{"formula": "Ta2NbCo6Ga3", "sg": "Immm", "xc": "HSE03", "density of states within about 0.4 eV of the Fermi energy [states/eV per atom]": 0.290, "spin polarization near the Fermi level [%]": 0.51, "maximum spin magnetic moment on a single atom [μB]": 1.377}
{"formula": "CaN2Zr", "sg": "R-3m", "xc": "LDA", "volume [Å^3/atom]": 12.7}
{"formula": "GeMgO2S2Zn2", "sg": "Pmm2", "xc": "LDA", "E_form [eV per atom]": -1.25}
{"formula": "ordered YSi0.75Ge0.25", "sg": "Cm", "xc": "PBEsol", "density of states within about 0.4 eV of the Fermi energy [states/eV per atom]": 0.531, "ω_max(Γ) of the simulation cell [1/cm]": 339.4, "alloy formation enthalpy from the Cmcm parent compounds YSi and YGe [meV atom⁻¹]": 3.673}
{"formula": "hexagonal close-packed argon", "case": "at a pressure of 2 GPa", "xc": "rVV10", "lowest zone-centre optic mode frequency (negative when imaginary) [1/cm]": 63.04}
{"formula": "ordered PbGe0.25Sn0.75", "sg": "Amm2", "xc": "LDA", "density of states within about 0.2 eV of the Fermi energy [states/eV per atom]": 0.183}
{"formula": "As2Bi4S3", "sg": "P-3m1", "xc": "LDA", "G_Hill [GPa]": 34.08, "polycrystalline Young's modulus (Hill) [GPa]": 83.69, "C11 [GPa]": 117.9, "C12 [GPa]": 31.46, "C13 [GPa]": 32.24}
{"formula": "Au4Cd2La5Y", "sg": "I4mm", "xc": "LDA", "density of states within about 0.4 eV of the Fermi energy [states/eV per atom]": 0.979}
{"formula": "AlSSi", "sg": "R-3m", "case": "ε_biax = +1.5% in the (0001) plane", "xc": "DD-PBE0", "theoretical min. direct gap [eV]": 2.214}
{"formula": "BaVPO6", "sg": "P312", "case": "on the lattice of BaVAsO6", "xc": "HSE06", "theoretical min. direct gap [eV]": 2.696}
{"formula": "N6NbRu2Zr3", "sg": "P3m1", "xc": "HSE06", "theoretical E_gap [eV]": 0.00}
{"formula": "h-MgO", "sg": "P63/mmc", "case": "at 8 GPa", "experiment": "MgO (Fm-3m) at ambient pressure: volume = 9.35 Å³/atom (300 K, diffraction)", "xc": "r2SCAN+D4", "volume [Å^3/atom]": 10.3}